Calculated properties

Compound  Space group  System  Method  Remark  Result  expt.
Bi2PbSe4  -  two-dimensional (2D) nanosheet, +1% in-plane uniaxial strain perpendicular to the shortest lattice vector  WC  -  strain energy per atom 0.554 meV atom⁻¹; uniaxial stress (tension positive) 0.801 N/m  -
ZrTiS4  Pmmn  -  LDA  doubtful: it relaxed to a cell whose proportions differ from the given one's by over 8%  reciprocal of the direction-averaged inverse hole effective mass 0.304 m0  -
NbWReS6  -  sheet, -0.5% uniaxial strain in its plane, at right angles to a shortest lattice vector  LDA  -  ionisation energy 5.98 eV  -
orthorhombic BaTeSe  Fmmm, #69  +0.5% isotropic strain within the (010) plane  HSE06@PBE  -  calculated smallest direct gap 1.812 eV  -
monoclinic AlGa5N6  Cm, #8  +1.5% isotropic strain within the (001) plane  GGA-PBE  -  unit cell dimension a 11.98 Å; b 3.251 Å; c-axis length 7.540 Å; ρ_calc 5.391 g/cc; mean NN distance 1.956 Å; shortest Al nearest-neighbour distance 1.905 Å  -
wurtzite MgTe  -  -0.75% isotropic strain within the (0001) plane  GGA-PBE  -  average volume per atom 34.2 Å³ per atom  unstrained MgTe (P63mc): volume = 33.00 Å³/atom (diffraction)
rhombohedral SiGe  R-3m, #166  +2% (0001) biaxial strain, out-of-plane dimension fixed  GGA-PBE  -  strain energy per atom 10.08 meV atom⁻¹; average of the two in-plane principal stresses (tension taken as positive) 3.506 GPa  -
orthorhombic PtAs2  Pnnm, #58  -  RPBE  -  calculated electronic band gap 0.00 eV  PtAs2 (Pa-3): band gap = 0.8 eV (thermal gap)
fluorite-type CoSi2  Fm-3m  +3% uniaxial strain along [111]  GFN1-xTB (tight binding)  without LO-TO splitting  maximum zone-center phonon frequency (no LO-TO splitting) 330 cm^-1  -
cubic ScLa3Br3  Pm-3m, #221  lattice fixed to that of La3GaBr3  GGA-PBEsol  -  DOS near E_F (about ±0.2 eV) 1.084 states/eV per atom  -
monoclinic PtHfSe4  C2/m, #12  +1% isotropic strain within the (100) plane  r²SCAN+rVV10  -  unit cell dimension a 13.46 Å; b 3.765 Å; c-axis length 6.267 Å; ρ_calc 7.907 g/cc; mean NN distance 2.572 Å; shortest Se nearest-neighbour distance 2.549 Å  -
cubic Mn2RbKF6  Fm-3m, #225  +2.25% (001) biaxial strain, out-of-plane dimension fixed  GGA-PBE  -  maximum site-projected spin moment 4.418 Bohr magnetons; strain energy per atom 5.647 meV atom⁻¹; average of the two in-plane principal stresses (tension taken as positive) 2.867 GPa  -
orthorhombic CuPtAsS2  Cmc21, #36  under uniaxial strain of -2.4% in the [010] direction  GGA-PBEsol  doubtful  DOS near E_F (about ±0.2 eV) 0.101 states/eV per atom  -
trigonal NbWS2Te2  P3m1, #156  lattice fixed to that of WVS2Te2  PBE+D3(BJ)  -  mean NN distance 2.534 Å; average distance from the Nb site to its 3 nearest neighbors 2.437 Å  -
MgZnO2  P3m1  -  SevenNet-l3i5+D3(BJ) (machine-learned potential)  -  ΔH_f -2.08 eV atom⁻¹  -
monoclinic Sn2Ag2Ni3Pd  Pm, #6  +0.75% isotropic strain within the (010) plane  GGA-PBE  -  average volume per atom 15.7 Å³ per atom  -